Computed values

With HSE, we obtain for PtAgCu2Al6 [P3m1] a volume of 15.9 Å³/atom.
Calculations on ordered KCaAs0.25P0.75 [P-1] with r²SCAN yield a volume of 31.9 Å³/atom.
In experiments on SrSnO3 (Pnma) at ambient pressure, the volume is 13.13 Å³/atom (diffraction). Calculations on strontium stannate (SrSnO3) [Imma] (at a pressure of 10 GPa) with PET-MAD-S 1.6 (machine-learned potential) yield a volume of 12.5 Å³/atom.
Calculations on Fe5Pb [P4/mmm] (opposite spins on successive (110) layers) with GGA-PBEsol yield a volume of 13.1 Å³/atom.
Calculations on ordered BeZnS0.5Te1.5 [Pmm2] (at a pressure of 2 GPa) with GGA-PBEsol yield a volume of 22.0 Å³/atom.
Calculations on InGa3Sb2As2 [P3m1] with r²SCAN yield a volume of 27.3 Å³/atom.
Calculations on Ru2Ir9Co [P4/mmm] (biaxial ε∥ = -0.5%, (100) plane) with SevenNet-l3i5 (machine-learned potential) yield a volume of 14.1 Å³/atom.
With r²SCAN, we obtain for ZrScTi2Ni8In4 [I4/mmm] a volume of 14.7 Å³/atom.
With HSE, we obtain for AgAl2S4 [P-42m] (+1.5% biaxial strain in the (001) plane) a volume of 22.5 Å³/atom.
With SevenNet-0 (machine-learned potential), we obtain for Ta2WCo5 [Pmmm] (at a pressure of 8 GPa) a volume of 12.4 Å³/atom.
Calculations on Mg4Hf4Cu3AgZn4 [P-43m] with PET-MAD-S 1.6 (machine-learned potential) yield a volume of 16.6 Å³/atom.
Experimentally, Cr3Ir (Pm-3n) has a volume of 12.85 Å³/atom (diffraction). With r²SCAN, we obtain for Cr3Ir [Immm] a volume of 12.1 Å³/atom.
Calculations on ordered SnCdSe0.5Te1.5 [Cmmm] with r²SCAN yield a volume of 28.8 Å³/atom.
With HSE, we obtain for SnHg2ZnTe4 [P-4m2] a volume of 36.1 Å³/atom.
Calculations on Sb2S2Se [R3m] with rev-vdW-DF2 yield a volume of 25.1 Å³/atom.
With PET-OMat-S (machine-learned potential), we obtain for AgBC4PN3 [R3m] (+2.4% strain applied along the [11-20] axis) a volume of 20.9 Å³/atom.
Calculations on CaZr2Pt3 [P4/mmm] with r²SCAN yield a volume of 20.1 Å³/atom.
Calculations on InAl5SbAs5 [P3m1] with r²SCAN yield a volume of 24.8 Å³/atom.
Calculations on TaMo2Se2Te4 [P3m1] with DFT-LDA yield a volume of 23.6 Å³/atom.
Calculations on Pb3STeSe [C2/m] (biaxial ε∥ = +1.2%, (100) plane) with r²SCAN yield a volume of 30.5 Å³/atom.
With PET-MAD-S 1.6 (machine-learned potential), we obtain for In2GaAs3 [Immm] a volume of 21.6 Å³/atom.
Calculations on CaYLi2Ga2 [P-3m1] with HSE yield a volume of 22.7 Å³/atom.
With GGA-PBEsol, we obtain for WAl2 [P6422] (at 6 GPa) a volume of 14.6 Å³/atom.
Calculations on TiPt7 [I4/mmm] with EAM (force field) yield a volume of 15.3 Å³/atom.
With HSE, we obtain for CsK2InBr4 [I4/mmm] (at 2 GPa) a volume of 36.5 Å³/atom.
Calculations on ordered YNi4Si0.5Ge0.5 [Immm] (biaxial ε∥ = +2%, (001) plane) with GGA-PBEsol yield a volume of 13.7 Å³/atom.
With PET-MAD-S 1.6 (machine-learned potential), we obtain for Sc2PSe [Pmmn] a volume of 19.6 Å³/atom.
Calculations on CsLaSeTe [R3m] with HSE yield a volume of 39.7 Å³/atom.
With GGA-PBEsol, we obtain for Co5Al3 [P3m1] a volume of 11.8 Å³/atom.
Calculations on NbPtAl [P-62m] with r²SCAN yield a volume of 16.1 Å³/atom.
With GFN1-xTB (tight binding), we obtain for ordered Ge1.5Si0.5C [Imm2] (at a pressure of 5 GPa) a volume of 15.7 Å³/atom.
With SevenNet-0 (machine-learned potential), we obtain for BaNaSeF [P4/nmm] a volume of 25.2 Å³/atom.